First-principles data

Formula	Symmetry	Case	Method	Remark	Volume [Å³ per atom]	measured
In3AlP3Bi	Cm	-	r2SCAN+D3(BJ)	-	26.5	-
Ba₂Au₂SnSbGe₄	No. 38	-	PET-OMat-S (machine-learned potential)	-	25.7	-
W6PtGa	Pm-3	-	HISS+SOC	-	15.3	-
Li3AgBr2	I4/mmm	-	r²SCAN	-	20.5	-
AgScI₄	No. 82	under an applied pressure of 3 GPa	GGA-PBEsol	-	33.0	-
TaS	No. 187	-	GGA-PBEsol	-	15.0	-
MnGa	No. 198	under an applied pressure of 15 GPa	r²SCAN	-	12.9	-
In₂Ga₂N₃Sb	No. 160	under an applied pressure of 4 GPa	SOGGA11	-	16.6	-
TiFe₄S₄	No. 87	-	r²SCAN	doubtful	15.6	-
Ga5N4P	R3m	-	HSE	-	12.9	-
Zr₂N₂Te	No. 194	-	GGA-PBEsol	-	16.3	-
CaNiCu4	P-6m2	-	r2SCAN+rVV10	-	14.2	-
Fr₂AgCl₅	No. 123	-	HSE	doubtful: it relaxed to a cell whose proportions differ from the given one's by over 8%	37.4	-
Ba₂CuO₃	No. 71	-1% uniaxial strain parallel to [001]	r2SCAN+rVV10	-	16.7	-
spinel Mg₂GeO₄	-	+1.2% uniaxial strain parallel to [001]	r2SCAN-L	-	10.1	unstrained Mg2GeO4 (Fd-3m): volume 10.01 Å³/atom (diffraction)
Cs₂TaOBrF₄	No. 107	-	WC	-	23.5	-
InGaS2Te	Cc	-	GGA-PBEsol	-	27.7	-
Ta₂Nb₂Fe	No. 139	-	GGA-PBEsol	doubtful: it relaxed to a cell whose proportions differ from the given one's by over 8%	16.0	-
Hg₃Ga₃S₃Te₂Se	No. 157	-	rVV10	-	26.3	-
antiperovskite La₃AlC	-	-	HSEsol	-	27.8	-
MnAlSi	Pnma	-	r²SCAN	-	11.8	-
ZrGe₂CuN	No. 123	-	GGA-PBEsol	-	15.3	-
MnCo3B2	Fmm2	-	SevenNet-0 (machine-learned potential)	-	8.8	-
VWCN	No. 156	+1.6% uniaxial strain parallel to [112̄0]	PET-OMat-S (machine-learned potential)	-	9.9	-